{"formula": "L11 NiCu", "sg": "R-3m", "case": "at 1.5 GPa", "xc": "r2SCAN", "density of states within about 0.2 eV of the Fermi level [states/eV per atom]": 0.786, "mean Fermi velocity [10⁵ m/s]": 3.746}
{"formula": "B2 nickel monoaluminide", "xc": "EAM (force field)", "longitudinal speed of sound in a polycrystal [km/s]": 4.971, "transverse speed of sound in a polycrystal [km/s]": 2.133, "elastic Debye temperature [K]": 302.7}
{"formula": "Cl4PbSn", "sg": "R-3m", "xc": "LDA", "shear modulus (Hill average) [GPa]": 9.01, "Young's modulus (Hill average) [GPa]": 24.16, "elastic constant C11 [GPa]": 47.47, "elastic constant C12 [GPa]": 24.18, "elastic constant C13 [GPa]": 23.57}
{"formula": "V2Se5", "sg": "I4/mmm", "case": "at 6 GPa", "xc": "r2SCAN", "remark": "doubtful: the k-mesh, or the interpolation on it, may be too coarse", "density of states within about 0.2 eV of the Fermi level [states/eV per atom]": 0.646}
{"formula": "niobium disulphide (NbS2)", "sg": "Pa-3", "case": "pressure: 8 GPa", "xc": "PBEsol", "remark": "doubtful: it includes the strain energy of another functional's geometry", "enthalpy relative to the trigonal prismatic (2H) structure [meV/atom]": 404.7}
{"formula": "Fe3Pt", "sg": "P4/mmm", "xc": "MACE-MPA-0 (machine-learned potential)", "volume [Å³ per atom]": 13.1, "experiment": "Fe3Pt (Pm-3m): volume = 12.97 Å³/atom (diffraction)"}
{"formula": "lithium bismuthate (LiBiO3)", "sg": "R-3", "xc": "PBEsol", "lattice constant a [Å]": 5.467, "lattice constant c [Å]": 14.43, "density [g/cm³]": 7.042, "mean distance to the nearest neighbour [Å]": 2.098}
{"formula": "Cr3MnSi4", "sg": "R3", "case": "under biaxial strain of +0.8% in the (0001) plane", "xc": "MACE-MPA-0 (machine-learned potential)", "volume [Å³ per atom]": 12.5}
{"formula": "indium(III) phosphide (InP)", "xc": "PBE", "mean electron mass [electron masses]": 0.05, "experiment": "electron mass = 0.077 m_e (conductivity)"}
{"formula": "HfMoS4", "case": "free-standing 2D crystal, biaxial strain ε∥ = +0.75%", "xc": "LDA", "work function [eV]": 6.39}
{"formula": "As2In6PSb3", "sg": "Cm", "xc": "r2SCAN", "volume [Å³ per atom]": 26.2}
{"formula": "Co3GePdSi3", "sg": "Pm", "xc": "PBE", "density of states within about 0.2 eV of the Fermi level [states/eV per atom]": 0.336}
{"formula": "CuAlTe2", "sg": "P3m1", "case": "at 6 GPa", "xc": "B3LYP", "calculated smallest direct gap [eV]": 0.801, "experiment": "CuAlTe2 (I-42d) at ambient pressure: band gap = 2.06 eV"}
{"formula": "AsGa5Sb4", "sg": "R3m", "xc": "PET-OMat-S (machine-learned potential)", "bulk modulus [GPa]": 46}
{"formula": "SSeZn2", "sg": "P4/nmm", "xc": "PBEsol", "density of states within about 0.2 eV of the Fermi level [states/eV per atom]": 0.241}
{"formula": "rock salt lanthanum monosulphide", "case": "+2% equibiaxial strain in (001), other strain components zero", "xc": "PBE", "remark": "without LO-TO splitting", "top optical phonon [cm⁻¹]": 250}
{"formula": "Be5S4Se", "sg": "I-4m2", "xc": "PET-OMAD-S (machine-learned potential)", "lowest optical phonon at the zone centre (negative if imaginary) [cm⁻¹]": 112.2}
{"formula": "Al5CoIr", "sg": "Cm", "xc": "MACE-MPA-0 (machine-learned potential)", "shear modulus (Hill average) [GPa]": 44.04, "Young's modulus (Hill average) [GPa]": 117.6, "Poisson's ratio (Hill average)": 0.335, "longitudinal speed of sound in a polycrystal [km/s]": 5.254, "transverse speed of sound in a polycrystal [km/s]": 2.617, "elastic Debye temperature [K]": 360.7}
{"formula": "MgO3Zn2", "sg": "I-4m2", "case": "under biaxial strain of +1.2% in the (001) plane", "xc": "vdW-DF-C09", "remark": "without LO-TO splitting", "top optical phonon [cm⁻¹]": 586}
{"formula": "AlAsGa3Sb3", "sg": "P3m1", "xc": "SevenNet-l3i5 (machine-learned potential)", "volume [Å³ per atom]": 28.4}
{"formula": "Co2Fe3Rh", "sg": "Pmma", "case": "uniaxial strain ε = -0.8% along [001]", "xc": "PBE", "volume [Å³ per atom]": 12.2}
{"formula": "HfZrSi2Se8", "sg": "C222", "xc": "PBEsol", "volume [Å³ per atom]": 26.0}
{"formula": "gallium(II) telluride (GaTe)", "case": "free-standing 2D crystal, biaxial strain ε∥ = +0.75%", "xc": "PBE", "ionization potential [eV]": 5.29}
{"formula": "AlHf4N3", "sg": "P6_3/mmc", "xc": "MACE-MPA-0 (machine-learned potential)", "elastic constant C44 [GPa]": 131.0}